Computed values

formula  symmetry  system  measured  functional  remark  mean atomic volume [Å³/atom]
Si3C5  #215  -  -  GGA-PBE  -  9
SnSi4Ge5  #8  +4.5% uniaxial deformation along [001]  -  GFN1-xTB (tight binding)  -  24
ReMoWO9  #156  -  -  r²SCAN  -  14
inverse Heusler Mn2NiSi  -  -  -  GGA-PBEsol  not the ground state  11
diamond cubic Si  -  -  volume = 20.02 Å³/atom (diffraction)  LDA  -  20
Ga7AlP8  #115  -  -  GFN1-xTB (tight binding)  -  22
MnFe  P4/mmm  -4.5% biaxial strain in the (100) plane  -  GGA-PBE  doubtful  10
Au3Cd2  #12  +0.5% uniaxial deformation along [010]  -  GGA-PBEsol  -  18
6H-SiC  -  (0001)-plane biaxial strain: +1.5%  unstrained SiC (6-layer polytype, P63mc): volume = 10.36 Å³/atom (diffraction)  GGA-PBEsol  -  11
In6GaAs7  #160  -  -  GGA-PBE  -  29
WSe3  P-421m  +1.6% biaxial strain in the (001) plane  -  GFN1-xTB (tight binding)  doubtful: it relaxed to a cell whose proportions differ from the given one's by over 8%  34
Li2MnFeO4  #15  -  -  PBE+U  -  9
MoGeSi  Cmcm  -  -  GGA-PBE  -  14
SrNi2As2  #139  -  -  PET-OMat-S (machine-learned potential)  -  18
SnMgO2  #99  -  -  PET-OMAD-S+D3(BJ) (machine-learned potential)  -  16
CoCu5Sn6  #164  -2% uniaxial deformation along [1-100]  -  GGA-PBEsol  -  18
NbW2C2N  #156  (0001)-plane biaxial strain: +3%  -  LDA  -  11
WHf2SiO8  #6  -  -  vdW-DF-C09  -  11
Ni3Cu  #65  -  -  GGA-PBE  -  11
RbFeW2O8  #164  -  -  PBE+U  -  19
ScSb3Se4Te2  #160  -  -  PET-OMat-S+D3(BJ) (machine-learned potential)  -  27
TaW3  #65  -  -  EAM (force field)  -  16
SnSi3  #156  -  -  r²SCAN  -  23
Heusler Co2FeGe  #225  -  -  GGA-PBE  -  12
B-Ta2O5  -  (010)-plane biaxial strain: +1.5%  unstrained Ta2O5 (Pmmm): volume = 12.73 Å³/atom (diffraction)  r²SCAN  -  12
Ta2NbSi6  #21  (001)-plane biaxial strain: -2%  -  GGA-PBE  -  14
As2FeAlSe6  #160  -  -  GGA-PBEsol  -  25
AgCoAl  #107  (001)-plane biaxial strain: +1.5%  -  MACE-MPA-0 (machine-learned potential)  -  14
Ag5FBr4  I4/mmm  at 1.5 GPa  -  PET-MAD-S 1.6 (machine-learned potential)  -  23
CuAu-ordered InGaSb2  #115  -  -  WC  -  32
V2RuFe  #123  (100)-plane biaxial strain: +0.8%  -  RPBE  -  13
SmSI-type HfNCl  -  -  -  rev-vdW-DF2  -  17